{"formula": "orthorhombic GeSi11", "sg": "Pmm2, orthorhombic", "case": "uniaxially strained by +1% along [010]", "xc": "GFN1-xTB (tight binding)", "remark": "without LO-TO splitting", "highest zone-center phonon frequency [cm⁻¹]": 440}
{"formula": "trigonal ordered In0.5Ga0.5As", "sg": "P3m1, trigonal", "xc": "vdW-DF2", "remark": "doubtful", "shear modulus (Hill average) [GPa]": 23.23, "Young's modulus (Hill average) [GPa]": 58.25, "elastic constant C11 [GPa]": 71.15, "elastic constant C12 [GPa]": 27.65, "elastic constant C13 [GPa]": 16.66, "elastic constant C33 [GPa]": 91.12}
{"formula": "Bi-IV", "xc": "PBE", "volume [Å³ per atom]": 32.6, "experiment": "Bi (R-3m): volume 35.38 Å³/atom (diffraction)"}
{"formula": "Ga2AlP3", "sg": "Cc", "xc": "PBEsol", "formation energy [eV per atom]": -0.45}
{"formula": "rhombohedral ordered In0.2Al0.8Sb", "sg": "R3m, rhombohedral", "xc": "LDA", "volume [Å³ per atom]": 29.4}
{"formula": "rhombohedral ScAuH2F2", "sg": "R3m, rhombohedral", "xc": "r²SCAN+rVV10", "computed band gap [eV]": 0.00}
{"formula": "cubic iron chloride FeCl2", "sg": "Fm-3m, cubic", "xc": "PBEsol", "remark": "not the ground state; doubtful: it includes the strain energy of another functional's geometry", "formation energy [eV per atom]": -0.36, "experiment": "FeCl2 (R-3m): formation enthalpy -341.79 kJ/mol (298.15 K)"}
{"formula": "SrZrRu2Si2", "sg": "P4mm", "xc": "MACE-MPA-0 (machine-learned potential)", "shear modulus (Hill average) [GPa]": 46.12, "Young's modulus (Hill average) [GPa]": 118.7, "elastic constant C11 [GPa]": 179.0, "elastic constant C12 [GPa]": 78.84, "elastic constant C13 [GPa]": 64.98, "elastic constant C33 [GPa]": 102.2}
{"formula": "Cd3S2Se", "sg": "P3m1", "case": "-2% biaxial strain in the (0001) plane", "xc": "GW (G₀W₀@PBE)", "computed band gap [eV]": 1.22}
{"formula": "Ru", "sg": "Fm-3m", "xc": "PBE", "bulk modulus [GPa]": 309, "experiment": "Ru (hcp, P63/mmc): bulk modulus 320.8 GPa"}
{"formula": "C2SiN4", "sg": "Pm", "xc": "PBEsol", "computed band gap [eV]": 2.39}
{"formula": "trigonal niobium zirconium sulfide NbZr2S6", "sg": "P-3m1, trigonal", "case": "under an applied pressure of 3 GPa", "xc": "LDA+SOC", "density of states within about 0.2 eV of the Fermi level [states/eV per atom]": 0.333}
{"formula": "Pb4MgSe3Te2", "sg": "R3m", "xc": "PET-OMAD-S (machine-learned potential)", "remark": "without LO-TO splitting", "highest zone-center phonon frequency [cm⁻¹]": 217}
{"formula": "monoclinic hafnium vanadium molybdenum nitride HfV2MoN4", "sg": "P2/m, monoclinic", "xc": "SevenNet-l3i5 (machine-learned potential)", "volume [Å³ per atom]": 10.0}
{"formula": "2H-WSe2", "sg": "P63/mmc", "xc": "PBE+D3(BJ)", "remark": "without LO-TO splitting", "highest zone-center phonon frequency [cm⁻¹]": 305, "experiment": "highest zone-centre phonon 310 cm⁻¹ (resonant Raman scattering)"}
{"formula": "monoclinic chromium fluoride Cr2F5", "sg": "C2/c, monoclinic", "case": "ferromagnetic (001) planes stacked antiferromagnetically", "xc": "HSE03", "computed smallest direct gap [eV]": 2.486, "largest spin moment on one atom [μB]": 3.750, "experiment": "Cr2F5 (C2/c): ordered moment 2.66 μB (for Cr, 2 K, neutron powder diffraction)"}